{"formula": "GeSSe", "sg": "No. 9", "xc": "PET-MAD-S 1.6 (machine-learned potential)", "volume [Å³/atom]": 26.2}
{"formula": "ordered Mo0.5W0.5S2", "sg": "No. 187", "xc": "DFT-LDA", "calculated smallest direct gap [eV]": 1.470, "experimental value": "Mo0.5W0.5S2 (alloy, 2H, P63/mmc): smallest direct gap = 1.94 eV (80 K, reflectance spectroscopy)"}
{"formula": "LuLa5O9", "sg": "No. 156", "xc": "DFT (PBEsol)", "volume [Å³/atom]": 15.7}
{"formula": "MnCo3", "sg": "No. 221", "xc": "PET-OMat-S (machine-learned potential)", "lowest optical phonon at the zone centre (negative if imaginary) [cm⁻¹]": 223.5}
{"formula": "alpha-quartz SiO2", "sg": "P3221", "case": "+2% uniaxial strain along [1-100]", "xc": "non-SCC DFTB (tight binding)", "volume [Å³/atom]": 12.5, "experimental value": "unstrained SiO2 (P3221): volume = 12.54 Å³/atom (diffraction)"}
{"formula": "Al2GaSb3", "sg": "No. 9", "xc": "SevenNet-l3i5+D3(BJ) (machine-learned potential)", "formation energy [eV/atom]": -0.09}
{"formula": "ordered MgI0.25Br1.75", "sg": "No. 8", "xc": "AM05", "formation energy [eV/atom]": -1.46}
{"formula": "CSi2O6", "sg": "No. 21", "xc": "AM05", "remark": "doubtful: it includes the strain energy of another functional's geometry", "formation energy [eV/atom]": -1.97}
{"formula": "SnBaS2", "sg": "No. 14", "xc": "DFT (PBE)", "hole mass (harmonic mean over directions) [m_e]": 0.415}
{"formula": "Sb2Te3", "sg": "R-3m", "xc": "DFT-LDA", "volume [Å³/atom]": 31.0, "experimental value": "volume = 31.97 Å³/atom (302 K, diffraction)"}
{"formula": "NiCoGeSi", "sg": "No. 4", "xc": "DFT (PBEsol)", "volume [Å³/atom]": 11.5}
{"formula": "Bi2Cs", "sg": "No. 227", "xc": "DFT-LDA", "bulk modulus [GPa]": 34}
{"formula": "PtS", "sg": "No. 131", "case": "biaxially strained by -1% in the (001) plane", "xc": "DFT (PBEsol)", "lowest optical phonon at the zone centre (negative if imaginary) [cm⁻¹]": 107.1}
{"formula": "MnCoPt", "sg": "I4mm", "xc": "DFT (r2SCAN)", "density of states within about 0.4 eV of the Fermi level [states/eV per atom]": 0.816, "largest spin moment on one atom [μB]": 3.462}
{"formula": "MoVS4", "sg": "P-6m2", "case": "+1.5% biaxial strain in the (0001) plane, other dimensions held", "xc": "DFT (PBEsol)", "magnetic moment [μB/atom]": 0.11}
{"formula": "MoTiLi2O6", "sg": "No. 123", "case": "at 10 GPa", "xc": "DFT (r2SCAN)", "remark": "doubtful", "density of states within about 0.2 eV of the Fermi level [states/eV per atom]": 0.042}
{"formula": "Ti2ZrBa3O9", "sg": "No. 123", "case": "sheared by +4.5% between the [110] and [001] axes", "xc": "DFT (PBEsol)", "electron effective mass [m_e]": 0.63}
{"formula": "AgPS3", "sg": "No. 12", "xc": "mBJ", "electron effective mass [m_e]": 1.67}
{"formula": "Ge9C", "sg": "No. 8", "xc": "PET-MAD-S 1.6 (machine-learned potential)", "shear modulus (Hill average) [GPa]": 49.36, "Young's modulus (Hill average) [GPa]": 121.5, "Poisson's ratio (Hill average)": 0.231, "Vickers hardness (empirical estimate) [GPa]": 7.453, "longitudinal speed of sound in a polycrystal [km/s]": 5.089, "transverse speed of sound in a polycrystal [km/s]": 3.009}
{"formula": "Ni4Co2FeMn", "sg": "No. 25", "case": "+2% [100] uniaxial strain, lateral dimensions fixed", "xc": "DFT (r2SCAN)", "density of states within about 0.2 eV of the Fermi level [states/eV per atom]": 0.698, "spin polarisation near the Fermi level [%]": -58.89, "largest spin moment on one atom [μB]": 3.519}
{"formula": "LaHfCoAu", "sg": "Amm2", "xc": "PET-OMat-S (machine-learned potential)", "remark": "without LO-TO splitting", "highest zone-center phonon [cm-1]": 152}
{"formula": "TaSiC2", "sg": "No. 156", "xc": "SevenNet-l3i5 (machine-learned potential)", "shear modulus (Hill average) [GPa]": 65.56, "Young's modulus (Hill average) [GPa]": 177.3, "elastic constant C11 [GPa]": 309.1, "elastic constant C12 [GPa]": 135.8, "elastic constant C13 [GPa]": 147.9, "elastic constant C33 [GPa]": 321.9}
{"formula": "HfGe2SiO8", "sg": "Pmmm", "case": "+1.5% uniaxial strain along [001]", "xc": "DFT (PBEsol)", "electron effective mass [m_e]": 0.34}
{"formula": "alpha-Nb2C", "sg": "No. 62", "xc": "DFT (PBEsol)", "longest distance from C to its first shell of neighbours [Å]": 2.218}
{"formula": "SnNiMn5Ge", "sg": "No. 38", "case": "-1% [001] uniaxial strain", "xc": "MACE-MPA-0 (machine-learned potential)", "energy relative to the unstrained cell [meV/atom]": 0.578, "uniaxial stress, positive in tension [GPa]": -1.379}
{"formula": "B2 AlNi", "sg": "No. 221", "case": "+2.4% [001] uniaxial strain", "xc": "DFT (PBE)", "lowest optical phonon at the zone centre (negative if imaginary) [cm⁻¹]": 292.7}
{"formula": "SnSi5C6", "sg": "P3m1", "xc": "DFT (PBE)", "calculated band gap [eV]": 0.78}
{"formula": "Fe7NiB4", "sg": "Amm2", "xc": "DFT (PBE)", "calculated band gap [eV]": 0.00}
{"formula": "Ir2Pd3", "sg": "Immm", "case": "+1.2% shear strain between [001] and [100]", "xc": "DFT (PBEsol)", "mean distance to the nearest neighbour [Å]": 2.678, "shortest distance from Ir to its first shell of neighbours [Å]": 2.636, "longest distance from Ir to its first shell of neighbours [Å]": 2.755}
{"formula": "Si8C7Ge", "sg": "No. 6", "case": "+1.5% [001] uniaxial strain", "xc": "DFT (PBE)", "volume [Å³/atom]": 11.6}
{"formula": "In3SbSeTe5", "sg": "Cm", "xc": "DFT (PBE)", "mean distance from the In site to its 6 nearest neighbours [Å]": 3.025}
{"formula": "Li2NbBiO6", "sg": "R-3", "case": "+1.5% biaxial strain in the (0001) plane", "xc": "HSE06@PBE", "calculated band gap [eV]": 2.62}